{"formula": "F₃NaV", "sg": "No. 74", "xc": "r2SCAN meta-GGA", "largest local magnetic moment (spin contribution) [Bohr magnetons]": 2.612}
{"formula": "ClOV", "case": "freestanding sheet, +2.4% biaxial strain in its plane", "xc": "r2SCAN meta-GGA", "largest local magnetic moment (spin contribution) [Bohr magnetons]": 1.883, "E_strain [meV per atom]": 10.53, "average in-plane stress (tensile positive) [N/m]": 3.496}
{"formula": "Fe₂OY", "sg": "No. 74", "case": "-1.5% uniaxial strain along [010]", "xc": "HSE06 hybrid DFT", "largest local magnetic moment (spin contribution) [Bohr magnetons]": 2.591}
{"formula": "BeMnO₂", "sg": "No. 122", "case": "on the lattice of BeMgO2", "xc": "PBEsol+U+SOC", "largest local magnetic moment (spin contribution) [Bohr magnetons]": 4.533, "highest atom-resolved orbital moment m_L in absolute value [Bohr magnetons]": 0.000}
{"formula": "SrNi2O6", "sg": "P-31m", "xc": "TM", "largest local magnetic moment (spin contribution) [Bohr magnetons]": 0.234}
{"formula": "MnRbSb", "sg": "No. 129", "xc": "DFT-LDA", "largest local magnetic moment (spin contribution) [Bohr magnetons]": 3.564, "MAE (positive for easy axis) [meV per atom]": 0.165, "MAE density (easy axis if positive) [MJ/m³]": 0.891, "local orbital moment on the most magnetic species [Bohr magnetons]": 0.055, "experimental value": "ordered moment = 4.22 μB (for Mn, at 9.9 K, by neutron diffraction)"}
{"formula": "Fe", "sg": "No. 225", "case": "+1% uniaxial strain along [111]", "xc": "rMS-RPBEl", "remark": "doubtful", "largest local magnetic moment (spin contribution) [Bohr magnetons]": 2.673, "E_strain [meV per atom]": -7.086, "σ_uniaxial (tensile > 0) [GPa]": 3.049, "experimental value": "unstrained Fe (γ (fcc)): ordered moment = 0.7 μB (for Fe, precipitates in fcc copper, 1.5-4.6 K, neutron diffraction)"}
{"formula": "NaCrSe2", "sg": "P-3m1", "case": "at 4.5 GPa", "xc": "DFT-LDA", "largest local magnetic moment (spin contribution) [Bohr magnetons]": 3.205, "experimental value": "NaCrSe2 (R-3m) at ambient pressure: ordered moment = 2.36 μB (for Cr, powder neutron diffraction)"}
{"formula": "Ag₂CoI₄", "sg": "No. 111", "case": "spins up-up-down", "xc": "HSE06 hybrid DFT", "largest local magnetic moment (spin contribution) [Bohr magnetons]": 2.617, "energy referenced to the solution from a parallel initial spin alignment [meV per Co atom]": -1.255}
{"formula": "CaCs₂O₇V₂", "sg": "No. 139", "xc": "PBE+U", "largest local magnetic moment (spin contribution) [Bohr magnetons]": 0.000}
{"formula": "Ba₂FeO₆Ta", "sg": "No. 225", "case": "spins parallel", "xc": "DFT (PBEsol)", "largest local magnetic moment (spin contribution) [Bohr magnetons]": 3.985}
{"formula": "ReS₄Sn", "sg": "No. 12", "case": "at 4 GPa", "xc": "HISS", "largest local magnetic moment (spin contribution) [Bohr magnetons]": 1.944}
{"formula": "SrMnSb2", "sg": "P4/nmm", "xc": "r2SCAN meta-GGA", "largest local magnetic moment (spin contribution) [Bohr magnetons]": 4.263, "experimental value": "SrMnSb2 (orthorhombic Pnma): ordered moment = 3.8 μB (for Mn, neutron diffraction)"}
{"formula": "Eu₄OSb₂", "sg": "No. 139", "xc": "HSEsol", "largest local magnetic moment (spin contribution) [Bohr magnetons]": 6.739}
{"formula": "Ba₃NiO₄", "sg": "No. 167", "xc": "r2SCAN meta-GGA", "largest local magnetic moment (spin contribution) [Bohr magnetons]": 1.369}
{"formula": "CdMn₃Se₂Te₂", "sg": "No. 160", "case": "on the lattice of CdZn3Se2Te2", "xc": "TASK", "largest local magnetic moment (spin contribution) [Bohr magnetons]": 4.555}